Computed values

| Crystal | Space group | System | Method | Cell volume per atom [Å³/atom] | experiment |
|---|---|---|---|---|---|
| Ga3AlN4 | P3m1 | +1.6% uniaxial strain along [0001] | PET-MAD-S 1.6 (machine-learned potential) | 11 | - |
| K2GeI6 | I4/m, No. 87 | - | PBEsol+D3 | 36 | - |
| SrRuO3 | Imma | -1% biaxial strain in the (010) plane | DFT-r2SCAN | 12 | unstrained SrRuO3 (Pnma): volume 12.08 Å³/atom (diffraction) |
| CdSn3O4 | I4mm, No. 107 | at 8 GPa | rVV10 | 15 | - |
| rock salt stannous telluride | - | - | rVV10 | 34 | volume 31.45 Å³/atom (diffraction) |
| CsGeBiBr6 | P312 | - | DFT-r2SCAN | 42 | - |
| GeMg4O5 | I4/mmm | at 10 GPa | MACE-MPA-0 (machine-learned potential) | 10 | - |
| WFe3Ni4 | I4/mmm, No. 139 | at 8 GPa | DFT-PBEsol | 11 | - |
| MgCd6S7 | R3m, No. 160 | +0.75% biaxial strain in the (0001) plane | DFT-HSE06 | 25 | - |
| Rb2CoF4 | I4/mmm, No. 139 | -2% uniaxial strain along [110] | DFT-r2SCAN | 16 | - |
| AgCO3 | R-3c, No. 167 | +3% biaxial strain in the (0001) plane | OFR2 | 11 | - |
| Pb2Ge3C | P3m1 | - | r2SCAN+SOC | 24 | - |
| NiBi2O6 | P42/mnm | spins ferromagnetic | DFT-r2SCAN | 13 | - |
| Au3Cu | Pm-3m, No. 221 | +1% biaxial strain in the (111) plane | DFT-PBEsol | 16 | unstrained Au3Cu (Pm-3m): volume 15.76 Å³/atom (diffraction) |
| ZrVFe3Co | R3m, No. 160 | - | PET-OMat-S (machine-learned potential) | 13 | - |
| AlB2-type CrB2 | P6/mmm | - | DFT-PBEsol | 7 | volume 7.82 Å³/atom (diffraction) |
| ordered CdSe0.8Te0.2 | R3m, No. 160 | +1% biaxial strain in the (11-20) plane | Stillinger-Weber (force field) | 29 | - |
| EuCoRh4P2 | Immm, No. 71 | - | DFT-PBEsol | 15 | - |
| LaZnSi2 | P2_1/m, No. 11 | - | PET-OMat-S (machine-learned potential) | 20 | - |
| Sc3CoPt2 | P4/mmm, No. 123 | -1.5% biaxial strain in the (001) plane | DFT-PBEsol | 16 | - |
| HfSnS3Te | P3m1, No. 156 | - | vdW-DF3-opt2 | 25 | - |
| Mn2RhN | P-6m2, No. 187 | - | DFT-PBEsol | 10 | - |
| NiAgPd2In2 | P3m1, No. 156 | -2% biaxial strain in the (11-20) plane | PET-MAD-S 1.6 (machine-learned potential) | 16 | - |
| TlSe-type InGaTe2 | I4/mcm | +1% uniaxial strain along [100] | TM | 28 | - |